DFT results

As measured, Pb3(AsO4)2 (phase not stated) has a formation enthalpy of -1780.2 kJ/mol (single crystal, 298.15 K). Pb3(AsO4)2 (trilead diarsenate) [R-3m] was studied in GGA-PBE, where its formation energy equals -1.27 eV/atom.
ZrNiAl-type ScRuSi was studied in GGA-PBE, where its shear modulus equals 95 GPa and its Young's modulus equals 237 GPa.
BaPbV2O6 [Pmm2] was studied in r2SCAN+U, where its density equals 6.75 g/cm³.
Fe2VGa [Fm-3m] (no spin) was studied in r2SCAN meta-GGA, where its density equals 8.50 g/cm³ and its cohesive energy equals 4.34 eV/atom.
SrY2Fe2O7 [P42/mnm] was studied in r2SCAN+U, where its net magnetic moment equals 0.00 μB/atom.
Within DD-r2SCANH with spin-orbit coupling, La2BeP4 [I-42d] is found to have an excess of the least direct gap over the band gap by DD-r2SCANH of 0.22 eV.
CsAu3S2 [P-3m1] was studied in G0W0@r2SCAN (with r2SCAN's spin-orbit coupling added), where its computed least direct gap by G0W0 with spin-orbit coupling equals 2.97 eV and its computed excess of the least direct gap over the band gap by G0W0 with spin-orbit coupling equals 0.00 eV.
Within r2SCAN meta-GGA, NaRh2O3(OH) [P21/m] is found to have a density of 6.10 g/cm³ and a cohesive energy of 4.37 eV/atom.
In experiments on MnF3 (monoclinic, C2/c), the ordered moment is 4 μB (for Mn, 4.2 K). Within r2SCAN meta-GGA, MnF3 [R-3c] is found to have a largest atomic moment of 3.36 μB, a magnetisation of 0.86 T and a size of the spin polarisation at Fermi level of 100 %.
When MgSiP2 (I-42d) is measured, the volume is 20.65 Å³/atom (diffraction). chalcopyrite magnesium silicon diphosphide [I-42d] was studied in r2SCAN+rVV10, where its volume equals 20.7 Å³/atom.
KTcO(AsO4) [C2/c] was studied in HSE06 hybrid DFT, where its computed band gap equals 2.32 eV.
Within r2SCAN meta-GGA, W2NiB2 [P4/mbm] is found to have a density of 14.43 g/cm³, an energy above competing phases of 91 meV/atom, a cohesive energy of 6.96 eV/atom and a states at Fermi level of 0.35 per eV per atom.
Within r2SCAN+U, MnW2O4 [I41/amd] is found to have a formation energy of -1.69 eV/atom.
Within HSE06 hybrid DFT, TlLu2AsSe2 [R-3m] is found to have a computed least direct gap of 1.92 eV.
MnPdF4 [Pmn21] (double counting: following, kelvin: 600) was studied in PBEsol+DMFT at 600 K, where its magnetic ions' share of the states at the poorer edge of the gap by DMFT, taken as 0 if there is no gap or a wide band sets it equals 78 %.
Within r2SCAN meta-GGA, Fe6InGaSn2 [R3m] is found to have a largest atomic moment of 2.64 μB, a magnetisation of 1.06 T, a size of the spin polarisation at Fermi level of 15 % and a lead of parallel spins over the best other order of 13 meV per magnetic atom.
ThRh2Sn [I4/mmm] (spin-unpolarized) was studied in r2SCAN meta-GGA, where its volume equals 19.9 Å³/atom.
Within HSE06+D3, Na2Hg2Te3 [I213] is found to have a volume of 33.4 Å³/atom.
Within HSE06 hybrid DFT, MgBe2H6 [C2] is found to have a computed least direct gap of 7.12 eV, a density of 0.75 g/cm³ and an energy above competing phases of 35 meV/atom.
Ce2PdN2H2 [I4/mmm] was studied in r2SCAN meta-GGA, where its bulk modulus equals 97 GPa.
Within r2SCAN meta-GGA, Li2RhP [P63/mmc] is found to have a density of 4.44 g/cm³, an energy above competing phases of 108 meV/atom, a cohesive energy of 3.66 eV/atom and a states at Fermi level of 0.52 per eV per atom.
Within r2SCAN meta-GGA, Pt3B2 [R32] is found to have a net magnetic moment of 0.00 μB/atom.
SrHgO2 [R-3m] (start: r²SCAN) was studied in GW (G0W0@r2SCAN), where its computed band gap equals 4.63 eV.
Within r2SCAN meta-GGA, Cs2Pb2Si2O7 [P-3m1] is found to have a density of 5.78 g/cm³, an energy above competing phases of -48 meV/atom and a cohesive energy of 5.11 eV/atom.